{"formula": "manganese difluoride", "sg": "P42/mnm", "case": "fixed NiF2 cell", "measured": "unstrained MnF2 (rutile, P42/mnm): ordered moment = 5 μB (for Mn)", "xc": "PBE+U", "max. atomic spin moment m_s [μB]": 4.635}
{"formula": "Nb2W2SSe7", "sg": "P3m1", "case": "under 4 GPa pressure", "xc": "r2SCAN+D3(BJ)", "average volume per atom [A^3/atom]": 20}
{"formula": "Fe3Co2Ni7", "sg": "Amm2", "xc": "MEAM (force field)", "average volume per atom [A^3/atom]": 11}
{"formula": "YInSnMoS8", "sg": "I-4m2", "xc": "PBEsol", "average volume per atom [A^3/atom]": 25}
{"formula": "ZrSnS4", "case": "sheet, isotropic in-plane strain of -1%", "xc": "HSE06@PBE", "calculated direct band gap [eV]": 1.833}
{"formula": "Zr2TiC", "sg": "P63/mmc", "xc": "r2SCAN", "average DOS within approximately ±0.2 eV of the Fermi level [states/eV per atom]": 0.547}
{"formula": "La3NbO7", "sg": "Cmcm", "xc": "PBE", "remark": "doubtful", "electron band mass [mₑ]": 1.41}
{"formula": "Y2ScAlN4", "sg": "R3m", "xc": "PBE", "calculated VBM–CBM gap [eV]": 0.2}
{"formula": "YTiGe", "sg": "P4/nmm", "measured": "volume = 20.85 Å³/atom (diffraction)", "xc": "MACE-MPA-0 (machine-learned potential)", "average volume per atom [A^3/atom]": 21}
{"formula": "trichromium silicide", "sg": "Fm-3m", "case": "+3% (110) biaxial strain", "xc": "PBE", "remark": "doubtful", "average DOS within approximately ±0.2 eV of the Fermi level [states/eV per atom]": 0.712, "Fermi velocity averaged over the Fermi surface [10⁵ m/s]": 2.262, "spin polarisation near the Fermi level [%]": -59.69, "max. atomic spin moment m_s [μB]": 1.554, "strain energy per atom [meV/atom]": 19.80, "average of the two in-plane principal stresses (tension taken as positive) [GPa]": 8.623}
{"formula": "HfNbO4", "sg": "P21/c", "xc": "PBEsol", "remark": "doubtful: it includes the strain energy of another functional's geometry", "ΔE_f [eV per atom]": -3.2}
{"formula": "SnBiSbTe4", "sg": "R3m", "xc": "rVV10", "average volume per atom [A^3/atom]": 35}
{"formula": "BiSbSTe2", "sg": "Pm", "xc": "HSE06@PBE", "remark": "doubtful: the step to a band edge, which was taken from another method's bands, may not hold here", "calculated VBM–CBM gap [eV]": 0.5}
{"formula": "W6CoCu", "sg": "Pm-3", "xc": "WC", "ΔE_f [eV per atom]": 0.2}
{"formula": "cubic perovskite barium titanium oxide", "measured": "volume = 12.89 Å³/atom (diffraction)", "xc": "PBEsol", "average volume per atom [A^3/atom]": 13}
{"formula": "CsBiRe2O8", "sg": "P-3m1", "xc": "r2SCAN", "average DOS within approximately ±0.4 eV of the Fermi level [states/eV per atom]": 0.479}